DFT results

formula	symmetry	case	experiment	theory	remark	result
InTaO$_{4}$	Pnc2, orthorhombic	-	InTaO4 (P2/c): volume = 11.98 Å³/atom (diffraction)	r2SCAN meta-GGA	-	average volume per atom 12.2 A^3/atom
MnCu$_{14}$Sn	P4/mmm, tetragonal	lattice fixed to that of MnNi$_{14}$Sn	-	HSE06 hybrid DFT	-	average DOS within approximately ±0.4 eV of the Fermi level 0.210 states/eV per atom; spin polarization near the Fermi level -0.81 %; largest local magnetic moment (spin contribution) 4.253 μB
ordered RbTe$_{0.75}$Se$_{0.25}$	Pm, monoclinic	-	-	revTPSS	-	formation energy per atom -0.91 eV per atom
TaAlGe	Cmcm	-	-	MS2	doubtful: it includes the strain energy of another functional's geometry	formation energy per atom -0.24 eV per atom
Zr$_{3}$ZnIn$_{2}$	P4/mmm, tetragonal	-	-	r2SCAN meta-GGA	-	average volume per atom 20.6 A^3/atom
Cu2HgSnTe4	Aem2, #39	-	-	HSE06 hybrid DFT	-	average volume per atom 30.3 A^3/atom
GaCl2	Cm	-	-	mTASK	-	reciprocal of the direction-averaged inverse hole effective mass 0.882 m_0
Al3Co2Cu2	I4/mmm	at 3 GPa	-	r2SCAN meta-GGA	-	unit-cell parameter a 2.964 Å; lattice parameter c 19.06 Å; ρ 6.465 g/cm³; mean NN distance 2.451 Å; ⟨d$_{NN}$⟩ (Al site, 14-fold coordination) 2.692 Å